First-principles data

| compound | space group | case | theory | calculated band gap [eV] | measured |
|---|---|---|---|---|---|
| triclinic BiPSe2S2 | P-1, No. 2 | - | DFT-HSE06 | 2.20 | - |
| orthorhombic CaAgVO4 | Cmcm, No. 63 | - | DFT-HSE06 | 3.59 | - |
| tetragonal AgAuBr4 | I4/mcm, No. 140 | - | DFT-HSE06 | 1.29 | - |
| hexagonal TiNiSiH | P-6m2, No. 187 | - | DFT-PBEsol | 0.00 | - |
| ScRhPd2H2 | C2 | no spin | DFT-r2SCAN | 0.00 | - |
| tetragonal La2BiO4Br | P4mm, No. 99 | - | DFT-HSE06 | 2.86 | - |
| tetragonal Y2O2Te | I4/mmm, No. 139 | - | DD-r2SCANH with spin-orbit coupling | 2.15 | - |
| orthorhombic LiBi(CO3)2 | Pmc21, No. 26 | - | DD-r2SCANH with spin-orbit coupling | 6.37 | - |
| monoclinic ScO(OH)·H2O | P21, No. 4 | - | r2SCAN+D4 | 5.10 | - |
| Sr2MgAl3 | P63/mmc | - | DFT-r2SCAN | 0.00 | - |
| rhombohedral PbHfO3 | R3m, No. 160 | - | DD-r2SCANH with spin-orbit coupling | 4.37 | PbHfO3 (perovskite, Pbam): band gap 3.4 eV (optical measurement) |
| tetragonal BaCu2As2 | I4/mmm, No. 139 | - | r2SCAN+rVV10 | 0.00 | - |
| ZrRuAs | P-62m | - | DFT-r2SCAN | 0.00 | band gap 0 eV (Fe2P type, a metal, no gap) |
| trigonal KCu3Se2 | P-3m1, No. 164 | - | DFT-HSE06 | 2.06 | - |
| trigonal Ba6Rh2As | P-31m, No. 162 | - | DFT-r2SCAN | 0.00 | - |
| orthorhombic RbLuF4 | Pmma, No. 51 | - | DFT-r2SCAN | 6.24 | - |
| monoclinic TaNbO4Cl2 | P21/m, No. 11 | - | r2SCAN+rVV10 | 2.31 | - |
| cubic PdTe | Fm-3m, No. 225 | - | DFT-PBEsol | 0.00 | PdTe (P63/mmc): band gap 0 eV (a metal, no gap) |
| hexagonal LiNbTe2 | P63/mmc, No. 194 | - | HSE06 with spin-orbit coupling | 0.82 | - |
| tetragonal Ba2Mn2SbAsF2 | P4mm, No. 99 | - | DFT-HSE06 | 1.46 | - |
| rhombohedral Rb2Th2P3F | R-3m, No. 166 | - | an optimally tuned hybrid with spin-orbit coupling | 1.63 | - |
| monoclinic AlBrCl4 | C2/c, No. 15 | - | DFT-HSE06 | 3.11 | - |
| orthorhombic RbBaInI4 | I212121, No. 24 | - | G0W0 with spin-orbit coupling | 4.46 | - |
| trigonal Li3Cu2Be | P-3m1, No. 164 | - | DFT-r2SCAN | 0.00 | - |